rhombohedral RuPbO3 (R3m, no. 160) by WC (remark: not the ground state) → total magnetic moment per atom 0.29 μ_B/atom
tetragonal Co7Mn (P4/mmm, no. 123), biaxial ε_∥ = +1%, (001) plane by PBEsol → total magnetic moment per atom 1.86 μ_B/atom
Ni by rSCAN → total magnetic moment per atom 0.73 μ_B/atom; vs experiment: saturation moment per atom = 0.606 μB (at absolute zero)
orthorhombic Al9RhRu2Gd2 (Cmcm, no. 63) by PBE+U → total magnetic moment per atom 0.00 μ_B/atom
orthorhombic SnInAu3Co3 (Pmm2, no. 25) by PBEsol → total magnetic moment per atom 0.59 μ_B/atom
Nb3VSe6 (P6322), +0.75% uniaxial strain along [1-100] by PBEsol → total magnetic moment per atom 0.20 μ_B/atom
CrGaS2I2 (Pmm2) by HSEsol → total magnetic moment per atom 0.50 μ_B/atom
tetragonal Al2AgCo (P4/mmm, no. 123), biaxial ε_∥ = -3%, (001) plane by PBEsol → total magnetic moment per atom 0.10 μ_B/atom
trigonal Pd3Co7 (P3m1, no. 156), under uniaxial strain of -1% in the [1-100] direction by PBE → total magnetic moment per atom 1.31 μ_B/atom
Fe3Pt6Ni2Ag (C2/m), -2.4% biaxial strain in the (010) plane by PBE → total magnetic moment per atom 1.11 μ_B/atom
TiWCo4 (F-43m) by SCAN → total magnetic moment per atom 1.06 μ_B/atom
hexagonal RuCr3Zr2 (P6_3/mmc, no. 194) by PBE → total magnetic moment per atom 0.00 μ_B/atom
cubic InMn2O4 (Fd-3m, no. 227) by PBE+U → total magnetic moment per atom 1.29 μ_B/atom
MnBr2, two-dimensional structure, same cell size and shape as MnCl2 by PBEsol+U → total magnetic moment per atom 1.67 μ_B/atom
VReS3Se (P3m1) by r2SCAN+rVV10 → total magnetic moment per atom 0.20 μ_B/atom
Co6PtNi (P-6m2), +1.6% uniaxial strain along [0001] by LDA → total magnetic moment per atom 1.35 μ_B/atom
monoclinic Co3Ta3Ge2Si (P2_1/m, no. 11) by PBE → total magnetic moment per atom 0.00 μ_B/atom
CrZrCN (R3m) by PBE (remark: not the ground state) → total magnetic moment per atom 0.56 μ_B/atom
cubic OsZrBa2O6 (Fm-3m, no. 225), 1.5 GPa by LAK → total magnetic moment per atom 0.20 μ_B/atom
KRbCr2O3 (R-3m), at 3 GPa by PBE → total magnetic moment per atom 0.99 μ_B/atom
hexagonal Al3Co2Sm (P6/mmm, no. 191), biaxial ε_∥ = +0.5%, (0001) plane by r²SCAN (remark: doubtful: the run may have ended in a false, metastable or unconverged electronic or spin state) → total magnetic moment per atom 1.26 μ_B/atom
orthorhombic CuAgO4 (Imma, no. 74), under uniaxial strain of -2% in the [010] direction by LDA → total magnetic moment per atom 0.00 μ_B/atom
L10 FeNi, uniaxially strained by +1.5% along [100], zero transverse strain by LDA (VWN) → total magnetic moment per atom 1.55 μ_B/atom; vs experiment: unstrained Fe0.5Ni0.5 (alloy, Fm-3m): saturation moment per atom = 1.65 μB (magnetisation)
Rb4YCoO5 (Cmcm) by PBE+U → total magnetic moment per atom 0.00 μ_B/atom